{"formula": "ε-gallium monoselenide", "xc": "PBE+D3(BJ)", "heat of formation [eV/atom]": -0.6, "observed": "formation enthalpy = -159 kJ/mol (298 K)"}
{"formula": "rock-salt rubidium fluoride(001)", "case": "thickness t = 14.4 Å", "xc": "DFT-PBEsol", "electron affinity [eV]": 0.7}
{"formula": "SrSiN2", "sg": "P21/c", "xc": "HSE06@PBE", "computed energy gap [eV]": 4.3, "observed": "band gap = 4.2 eV (powder, diffuse reflectance)"}
{"formula": "In2AlSb3", "sg": "P3m1", "case": "(11-20) surface, 6.8 Å film", "xc": "DFT-PBEsol", "surface formation energy [J/m2]": 0.5}
{"formula": "CdMgZn2Se2Te2", "sg": "Cmm2", "case": "neutral magnesium antisite on the zinc site (Mg(Zn)), 32-atom supercell, referenced to the pure elements", "xc": "PET-OMat-S+D3(BJ) (machine-learned potential)", "energy of formation [eV]": -1.0}
{"formula": "rock-salt europous oxide", "xc": "DFT-PBEsol", "magnetic moment per atom [Bohr magnetons per atom]": 3.5, "observed": "saturation moment per atom = 3.5 μB (cubic)"}
{"formula": "CoAgGe2", "sg": "Pmc21", "xc": "PET-OMat-S (machine-learned potential)", "heat of formation [eV/atom]": 0.0}
{"formula": "NiAl", "sg": "R-3m", "case": "neutral Ni-on-Al antisite, under +1.6% of biaxial strain in the (0001) plane ({111} on the underlying cubic axes), 32-atom cell, Al-rich", "xc": "DFT (r2SCAN)", "energy of formation [eV]": 1.5}
{"formula": "HfCoNiSi2(010)", "sg": "C2/m", "case": "thickness t = 7.4 Å", "xc": "DFT-PBEsol", "average DOS within approximately ±0.2 eV of the Fermi level [states/eV per atom]": 0.998}
{"formula": "Al4HfZrC5", "sg": "R3m", "xc": "optB88-vdW", "average DOS within approximately ±0.4 eV of the Fermi level [states/eV per atom]": 0.150}
{"formula": "CsCl-type IrAl", "xc": "DFT-PBEsol", "remark": "doubtful", "average DOS within approximately ±0.4 eV of the Fermi level [states/eV per atom]": 0.257}
{"formula": "3R-calcium disilicide(11-20)", "sg": "R-3m", "case": "thickness t = 7.6 Å", "xc": "vdW-DF", "average DOS within approximately ±0.2 eV of the Fermi level [states/eV per atom]": 0.675}
{"formula": "Y2Sc5N7", "sg": "C2/m", "xc": "DFT-PBE", "heat of formation [eV/atom]": -2.1}
{"formula": "PtPdGe2(010)", "sg": "P21/m", "case": "thickness t = 7.3 Å", "xc": "PW91", "remark": "doubtful: it includes the strain energy of another functional's geometry", "surface formation energy [J/m2]": 1.1}
{"formula": "CuAu-I In0.5Al0.5As", "case": "neutral interstitial lithium atom (Li(i)), 32 atoms per supercell", "xc": "DFT-PBE", "maximum atomic displacement in the host lattice [angstrom]": 0.065}
{"formula": "A15 Ti3Sb", "case": "phosphorus-on-antimony substitution (P(Sb)), P doping level: 25%", "xc": "DFT-PBE", "lattice parameter a [angstrom]": 5.159, "average bond length at the dopant site (12 nearest neighbors) [angstrom]": 2.723, "relative change in volume per atom [%]": -3.520}
{"formula": "Pt2Ni3", "case": "(100)-oriented film, ~8 Å thick ({211} of the parent cubic lattice), outermost Pt replaced by Mn", "xc": "DFT-PBEsol", "computed energy gap [eV]": 0.0}
{"formula": "InAlPAs(11-20)", "sg": "R3m", "case": "thickness t = 10.3 Å", "xc": "hybrid DFT (HSE06)", "E_vac − E_VBM [eV]": 5.6}
{"formula": "CsHgF3", "sg": "P4/mmm", "case": "neutral missing cesium atom (V(Cs)), biaxially strained by -1.2% in the (001) plane, cell of 30 atoms", "xc": "DFT-PBEsol", "avg. 1NN radial relaxation around the defect (+ outward, − inward) [angstrom]": 0.150, "maximum atomic displacement in the host lattice [angstrom]": 0.163}
{"formula": "ZnSiPAs(11-20)", "sg": "R3m", "case": "thickness t = 3.8 Å", "xc": "DFT (LDA)", "surface formation energy [J/m2]": 0.7}
{"formula": "In2GaAl2P5", "sg": "I-4m2", "case": "neutral native phosphorus interstitial (P(i)), 30 atoms per supercell", "xc": "DFT-PBEsol", "maximum atomic displacement in the host lattice [angstrom]": 1.165}
{"formula": "chalcopyrite CuGaTe2", "sg": "I-42d", "case": "(110) surface, 6.4 Å film", "xc": "WC", "remark": "doubtful: it includes the strain energy of another functional's geometry", "surface formation energy [J/m2]": 0.4}
{"formula": "CoNiB2(110)", "sg": "Amm2", "case": "thickness t = 5.2 Å", "xc": "DFT-PBEsol", "average DOS within approximately ±0.2 eV of the Fermi level [states/eV per atom]": 0.450}
{"formula": "NbW2MoS8", "sg": "P-6m2", "case": "antimony-on-sulfur substitution (Sb(S)) (site 4 of 4), Sb doping level: 3.12%", "xc": "r2SCAN+D3(BJ)", "average DOS within approximately ±0.4 eV of the Fermi level [states/eV per atom]": 0.158}